Calculated properties

antiperovskite Co3InN, point defect Bi_In, 1 in 7 | r2SCAN meta-GGA | DOS within ~0.4 eV of EF 0.474 states/eV per atom | spin polarisation near the Fermi level -54.65 % | net spin magnetic moment per cell 23.32 μB | maximum local spin moment 1.135 μB
beta-Co | BLYP | DOS within ~0.4 eV of EF 1.146 states/eV per atom | spin polarisation near the Fermi level -63.88 % | maximum local spin moment 1.624 μB [experimental value: Co (cubic close-packed (fcc), nanocrystalline, Fm-3m): ordered moment = 1.8 μB (film, 21.6 nm, for Co, 300 K, SQUID magnetometry)]